HSE gives tetragonal Mo3 Ti5 (space group P4/mmm) (uniaxial ε_[001] = -2.25%, ε_⊥ = 0) a calculated E_g of 0.00 eV. As measured, unstrained Ti0.625Mo0.375 (alloy, bcc, Im-3m) has a band gap of 0 eV (a metal, no gap).
revTPSS gives cubic perovskite RbHgF3 (space group Pm-3m) a calculated E_g of 0.66 eV.
DFT-LDA predicts that CsLiCdSe2 (space group P2/c) has a calculated E_g of 1.74 eV.
SOGGA gives tetragonal B1 Sb1 (space group P4₂/mnm) a calculated E_g of 0.47 eV.
WC gives cubic Ba2 Bi1 In1 O6 (space group Fm3̄m) a calculated E_g of 0.00 eV.
GW (G0W0@PBE) gives monoclinic ordered RuGe₀.₅Si₀.₅ (space group P2₁) (+1.2% (010) biaxial strain) (remark: doubtful) a calculated E_g of 0.20 eV. When unstrained RuGe0.5Si0.5 (alloy, P213) is measured, the band gap is 0.2 eV (electrical transport).
r²SCAN gives orthorhombic In6 Rh4 Sc3 Zr3 (space group Amm2) a calculated E_g of 0.00 eV.
HISS gives δ-WC a calculated E_g of 0.00 eV. In experiments on it, the band gap is 0 eV (a metal, no gap).